* AsB3N2 (C222), cell parameters taken from B3N2P: evGW@r2SCAN calculated band gap 1.8 eV
* magnesium metastannate (MgSnO3) (P21/m), +3% biaxial (001) strain at constant perpendicular cell length: MACE-MPA-0+D3(BJ) (machine-learned potential) (remark: without LO-TO splitting) ω_max(Γ) 663 cm^-1
* Au (Im-3m): r²SCAN mass per unit volume 18.55 g/cm³, average distance from each atom to its closest neighbor 2.840 angstrom, lattice parameter a 3.279 angstrom, mean bond length at the Au site for 8-fold coordination 2.840 angstrom [measured: Au (fc cubic, Fm-3m): density 19.3 g/cm³ (293 K)]
* Au3Cu2Ni6Zn (C2/m): GGA-PBEsol mean bond length at the Zn site for 12-fold coordination 2.602 angstrom, mean bond length at the Cu site for 12-fold coordination 2.596 angstrom
* AgI4LiNa2 (I-42m): LDA electron effective mass m* 0.31 mₑ
* Bi5Se12Ti2 (C2/m): r²SCAN density of states within about 0.4 eV of the Fermi energy 0.376 states/eV per atom
* Cd5S3SeTe2Zn (Cm), biaxially strained by -1% in the (010) plane: HISS+SOC calculated direct band gap 1.668 eV, strain energy per atom 1.472 meV atom⁻¹, direction-averaged in-plane stress σip (positive for tension) -0.849 GPa
* AsK2O8PSr2 (Amm2), cell parameters taken from Sr2Ag2AsPO8: r2SCAN+D3(BJ) calculated direct band gap 4.988 eV
* Mo2NbP4Ta (Amm2): optB88-vdW average volume per atom 16 Å3/atom
* InLaS2 (P63/mmc): MACE-MPA-0 (machine-learned potential) modulus of rigidity (Hill average) 16.08 GPa, Young's modulus (Voigt–Reuss–Hill average) 40.73 GPa, elastic stiffness constant C11 65.03 GPa, elastic stiffness constant C12 23.48 GPa, elastic stiffness constant C13 13.92 GPa, elastic stiffness constant C33 39.69 GPa
* Ba2Sc2O5 (P4/mmm): DD-PBE0 calculated direct band gap 3.619 eV
* C2MoSiTi2 (P3m1): HSE calculated band gap 0.0 eV
* Ga6P3As2Sb (Pmm2): PET-MAD-S 1.6 (machine-learned potential) θD^el 346.4 K
* KScSeTe (P1): GGA-PBEsol average electronic part of the relative permittivity 7.633, zero-frequency electronic refractive index (directional average) 2.763
* HgNi7 (Fm-3m): OFR2 ΔEf 0.2 eV/atom
* Ba2SSeTe2 (P1), biaxially strained by -2.4% in the (001) plane: r²SCAN calculated direct band gap 0.598 eV
* CNRu2W2 (Imm2): r²SCAN mass per unit volume 13.79 g/cm³, average distance from each atom to its closest neighbor 2.051 angstrom, lattice parameter a 3.993 angstrom, lattice constant b 4.175 angstrom, cell parameter along the c axis 8.611 angstrom, average of the 3 shortest interatomic distances from the W site 2.099 angstrom
* LaYSiSe (R3m), on the lattice of LaYGeSe: HSE density of states within about 0.2 eV of the Fermi energy 0.141 states/eV per atom
* Cu2SnTe3 (Imm2), biaxially strained by +3% in the (010) plane: r²SCAN lattice parameter a 4.493 angstrom, lattice constant b 12.73 angstrom, cell parameter along the c axis 6.264 angstrom, mass per unit volume 5.826 g/cm³, average distance from each atom to its closest neighbor 2.637 angstrom, minimum first-shell distance around Cu 2.602 angstrom [measured: Cu2SnTe3 (Imm2): a = 4.274, b = 12.833 Å (powder XRD, on the paper's own axes); unstrained Cu2SnTe3 (cubic, F-43m): density 6.29 g/cm³ (X-ray density from lattice parameters)]
* iron dioxide (FeO2) (P42nm): PBEsol+DMFT largest persistent d-electron local moment in the paramagnet 1.960 μ_B, largest instantaneous d-electron local moment 2.392 μ_B, quasiparticle mass enhancement 1/Z 4.682
* GeH6K2O6 (R-3): HSE calculated direct band gap 6.272 eV
* Cd5SSe3Te (Imm2): AM05 (remark: doubtful: it includes the strain energy of another functional's geometry) ΔEf -0.5 eV/atom
* SnTe4Ti (I-4): r²SCAN lowest optical phonon frequency at Γ (imaginary shown as negative) 36.02 cm^-1, κl,avg (300 K) 0.507 W/m·K, c-axis component of the lattice thermal conductivity tensor at 300 K 0.595 W/m·K, isotropic average of the lattice thermal conductivity tensor at 300 K in the absence of isotopic disorder 0.509 W/m·K
* cobalt aluminide (CoAl) (P4/mmm): GGA-PBEsol ρ(300 K) 4 μΩ-cm [measured: CoAl (Pm-3m): resistivity 14 μΩ cm (295 K)]
* LiLuC2O6 (R-3), +2.4% uniaxial strain along [0001]: r2SCAN+D4 lowest optical phonon frequency at Γ (imaginary shown as negative) 93.48 cm^-1, average electronic part of the relative permittivity 2.865, zero-frequency electronic refractive index (directional average) 1.693, extraordinary minus ordinary refractive index -0.209
* CdNa2Se2SiTe2 (C2): GGA-PBEsol compression modulus 27 GPa
* GeInS3 (C2/m): LDA (remark: doubtful) hole eff. mass (directional harmonic avg.) 0.664 mₑ
* Br2H5N (Imm2): HSE06+BSE ground-state direct-exciton binding energy 0.950 eV, energy of the lowest optically active exciton 4.785 eV, refractive index at 589 nm including excitonic effects 1.828
* ordered Si0.5Ge0.5O2 (Cc), biaxially strained by +1.6% in the (001) plane: rigid-ion Morse (force field) (remark: doubtful) average volume per atom 19 Å3/atom
* LaLuO8V2 (I-4m2): HSE calculated band gap 4.6 eV
* MoPt3 (Pmmn), -1.6% biaxial strain in the (100) plane: GGA-PBEsol (remark: without LO-TO splitting) ω_max(Γ) 212 cm^-1
* Ag6Si (C2/m): r²SCAN lowest optical phonon frequency at Γ (imaginary shown as negative) 67.33 cm^-1